First-principles data

## (001)-oriented O6 Ta2 Zn1 surface in C2, monoclinic, 17.5 Å slab
GGA-PBEsol results
mean distance to the nearest neighbour: 1.872 Å
distance between the film's outermost nuclei: 17.33 Å
shortest distance between two atoms: 1.788 Å

## Cd5 S2 Se1 Te2 in Cm, monoclinic, I atom occupying a S lattice site (site 2 of 2), 1 out of 6
r2SCAN+D3(BJ)-ATM results
remark: doubtful: it includes the strain energy of another functional's geometry
substitution energy: 1.05 eV

## K1 La1 O6 Ti1 Zr1 in I-4, tetragonal
MS2 results
volume: 12.8 Å³ per atom

## (101)-oriented Cu2 Se2 Tl1 surface in I4/mmm, tetragonal, 11.0 Å slab
GGA-PBEsol results
density of states within about 0.2 eV of the Fermi level: 0.448 states/eV per atom

## Mo1 Re1 S4 in Pm, monoclinic
vdW-DF-cx results
energy of formation: -0.83 eV per atom

## N2 Ti1 Zr1 in R-3m, rhombohedral, O atom occupying a N lattice site (next to 3 Ti and 3 Zr), 1 out of 16
GGA-PBE results
density of states within about 0.4 eV of the Fermi level: 0.382 states/eV per atom

## Si5 Sn1 in Imm2, orthorhombic
PET-OMat-S (machine-learned potential) results
bulk modulus: 75 GPa

## S1 Se1 Sn1 in Cm, monoclinic, Sb atom occupying a Se lattice site (site 4 of 4), 1 out of 8
PBE+D3(BJ) results
lattice constant a: 23.89 Å
lattice constant b: 3.765 Å
lattice constant c: 6.617 Å
change in volume per atom: -0.723 %

## (11-20)-oriented CuPt-type InGaP2 surface, 6.0 Å slab
PBE+D3(BJ) results
remark: doubtful: it includes the strain energy of another functional's geometry
surface energy: 0.94 J/m²

## (110)-oriented Al1 Au1 Cu2 surface in Pmmm, orthorhombic, 4.4 Å slab
GGA-PBEsol results
surface energy: 1.12 J/m²

## rocksalt TaC in Fm-3m, cubic
GGA-PBEsol results
energy of formation: -0.68 eV per atom
experiment: formation enthalpy = -144.1 kJ/mol (compiled thermochemical value)

## zinc-blende SiGe in F-43m, (110) surface, 7.8 Å film, hydrogen-capped
GGA-PBEsol results
ionization potential: 4.54 eV

## (11-20)-oriented hexagonal FeTe surface, 8.0 Å slab
GGA-PBEsol results
work function: 4.57 eV
experiment: FeTe (P4/nmm): work function = 4.43 eV (film, 10 layers, (001) face, UPS)

## (110)-oriented Li1 P1 S3 surface in C2/m, monoclinic, 22.5 Å slab
GGA-PBE results
ionization potential: 6.43 eV

## Al1 Pd1 Zn1, film with its surfaces parallel to the (110) planes, around 8 Å in thickness
revPBE results
work function: 3.93 eV

## AlCu, (110) film, about 8 Å thick, with Ir for the outermost Al
GGA-PBE results
density of states within about 0.2 eV of the Fermi level: 0.494 states/eV per atom

## (110)-oriented Ga2 Li1 Ru1 surface in Fm-3m, cubic, 6.4 Å slab
GGA-PBE results
density of states within about 0.2 eV of the Fermi level: 0.493 states/eV per atom

## Br6 Cd1 Ge1 in R3, rhombohedral
r2SCAN+D3(BJ) results
lattice constant a: 6.668 Å
lattice constant c: 18.36 Å
density: 4.681 g/cm³
mean distance to the nearest neighbour: 2.532 Å
mean spacing of the layers: 6.122 Å

## In3AlAs4 in Cm, (010) surface, 6.3 Å film
DFT-LDA results
surface energy: 0.73 J/m²

## Al3 Cu2 in C2/m, monoclinic
EAM (force field) results
remark: doubtful: it relaxed to a cell whose proportions differ from the given one's by over 8%
volume: 14.9 Å³ per atom

## Mo2 Se1 Te3 in P3m1, trigonal, neutral Te-site vacancy (site 1 of 3), simulation box of 24 atoms
rev-vdW-DF2 results
mean outward shift of the defect site's first shell of neighbours: -0.098 Å
largest shift of a host atom: 0.124 Å

## Ag3Li2Cd in P-3m1
PBE+D3(BJ) results
density of states within about 0.4 eV of the Fermi level: 0.291 states/eV per atom

## Bi1 Sb1 Se1 Te2 in P2/m, monoclinic, two-dimensional (2D) nanosheet, number of layers: 3
r²SCAN results
mean electron mass: 0.10 electron masses

## SrCo2As2 in I4/mmm, (101) surface, 7.4 Å film
r²SCAN results
density of states within about 0.2 eV of the Fermi level: 0.517 states/eV per atom

## 1T-Nb2CS2, two-dimensional (2D) nanosheet, number of layers: 3
r²SCAN results
density of states within about 0.2 eV of the Fermi level: 0.278 states/eV per atom

## (11-20)-oriented La2 O2 Se1 surface in P-3m1, trigonal, 8.1 Å slab
GGA-PBEsol results
theoretical smallest direct gap: 2.327 eV

## Ge2 La1 Pd2 in I4/mmm, tetragonal
PET-OMat-S (machine-learned potential) results
volume: 19.9 Å³ per atom

## S4 Se4 Sn3 Ti1 in Cm, monoclinic, Br atom occupying a S lattice site (site 2 of 3), 1 out of 8
SCAN results
remark: doubtful: it includes the strain energy of another functional's geometry
substitution energy: -0.74 eV

## (10-11)-oriented Au2 In3 Sn1 surface in R-3m, rhombohedral, 12.0 Å slab
vdW-DF-C09 results
density of states within about 0.2 eV of the Fermi level: 0.384 states/eV per atom

## HfTe2 in P-3m1, neutral Te interstitial, 27-atom cell
DFT-LDA results
density of states within about 0.4 eV of the Fermi level: 0.369 states/eV per atom

## (100)-oriented O4 Ti1 Zr1 surface in C2/m, monoclinic, 5.1 Å slab
GGA-PBE results
ionization potential: 5.93 eV

## Y2CoAgSb2 in R3m
MACE-MPA-0 (machine-learned potential) results
shear modulus (Hill average): 35.62 GPa
Young's modulus (Hill average): 92.60 GPa
elastic constant C11: 123.6 GPa
elastic constant C12: 60.80 GPa
elastic constant C13: 50.02 GPa
elastic constant C33: 125.4 GPa